Simulation summary

Within GGA-PBEsol, Ti12Mo2FeNi in Cmmm is found to have a volume per atom of 15.3 Å³/atom.

Ga4AlBAs4Sb2 in Cm was studied in HSE, where its volume per atom equals 23.0 Å³/atom.

monoclinic CoCu5 in Pm, No. 6 was studied in HSE12 (remark: doubtful: this method may have relaxed the cell to another structure than the given one), where its volume per atom equals 12.2 Å³/atom.

W4MoSi10 in C2/m was studied in r²SCAN, where its volume per atom equals 13.4 Å³/atom.

PdSnS in P213 was studied in GGA-PBEsol, where its volume per atom equals 19.0 Å³/atom.

Within PET-OMat-S+D3(BJ) (machine-learned potential), monoclinic ZnHg2Se3 in Cm, No. 8 is found to have a volume per atom of 27.0 Å³/atom.

tetragonal Ti2ZnAl in P4/mmm, No. 123 was studied in GGA-PBEsol, where its volume per atom equals 15.3 Å³/atom.

Within BEEF-vdW, tetragonal Ba5SrLu4O10Te2 in I4mm, No. 107 is found to have a volume per atom of 20.8 Å³/atom.

hexagonal ScCuIn in P6_3/mmc, No. 194 was studied in GGA-PBEsol, where its volume per atom equals 18.1 Å³/atom.

Within r²SCAN, monoclinic LaAlNb2O8 in P2, No. 3 is found to have a volume per atom of 12.1 Å³/atom.

Sc2RuAl3 in P63/mmc was studied in MACE-MPA-0 (machine-learned potential), where its volume per atom equals 17.2 Å³/atom.

Within GGA-PBEsol, monoclinic InGa4P4Sb in Cm, No. 8 is found to have a volume per atom of 22.6 Å³/atom.

triclinic ZnCdN12 in P1, No. 1 was studied in PET-OMAD-S (machine-learned potential), where its volume per atom equals 15.5 Å³/atom.

cubic Rb2MnI6 in Fm-3m, No. 225 was studied in PET-OMat-S (machine-learned potential), where its volume per atom equals 42.1 Å³/atom.

YCdAl in Cmcm was studied in GGA-PBEsol, where its volume per atom equals 22.1 Å³/atom.

tetragonal Y6AgAuZn4 in I4/mmm, No. 139 was studied in GGA-PBEsol, where its volume per atom equals 22.0 Å³/atom.

Within r²SCAN, Be2SnPbSb4 in I-4 is found to have a volume per atom of 28.8 Å³/atom.

Within PET-OMAD-S (machine-learned potential), hexagonal SnAs in P6_3/mmc, No. 194 is found to have a volume per atom of 23.7 Å³/atom.

orthorhombic CrSeBr in Pmmn, No. 59 was studied in rVV10, where its volume per atom equals 24.2 Å³/atom.

hexagonal Ti4C2PSe in P-6m2, No. 187 was studied in r²SCAN, where its volume per atom equals 13.0 Å³/atom.

Within vdW-DF-cx, monoclinic MgCdTeS in Cm, No. 8 is found to have a volume per atom of 29.1 Å³/atom.

monoclinic NaAlP2Se6 in C2, No. 5 was studied in HSE06+D3, where its volume per atom equals 24.6 Å³/atom.

Within PET-MAD-S 1.6 (machine-learned potential), La3Ga2Ge4 in C2/m is found to have a volume per atom of 23.8 Å³/atom.

Sr2NH in R-3m was studied in PBEsol+D3, where its volume per atom equals 18.8 Å³/atom.

Within MACE-MPA-0 (machine-learned potential), orthorhombic BaSnO2 in Pmmn, No. 59 is found to have a volume per atom of 25.5 Å³/atom.

monoclinic FeCo4Ni3 in Pm, No. 6 was studied in EAM (force field), where its volume per atom equals 11.1 Å³/atom.

Rb2MnHgCl6 in R-3 was studied in GGA-PBEsol (remark: not the ground state), where its volume per atom equals 26.4 Å³/atom.

Within r²SCAN+rVV10, Ti5WCo4 in P4/mmm is found to have a volume per atom of 13.4 Å³/atom.

When Ta2SnO6 (Cc) is measured, the volume is 12.85 Å³/atom (diffraction). Within GGA-PBEsol, Ta2SnO6 in C2/m is found to have a volume per atom of 14.4 Å³/atom.

Within WC, HfZr3O8 in I-42m is found to have a volume per atom of 11.1 Å³/atom.

Within r²SCAN+D3(BJ), tetragonal Zr2NbAg in P4/mmm, No. 123 is found to have a volume per atom of 19.9 Å³/atom.

Within PET-OMat-S (machine-learned potential), tetragonal CdHgZn2Te4 in I-4, No. 82 is found to have a volume per atom of 32.9 Å³/atom.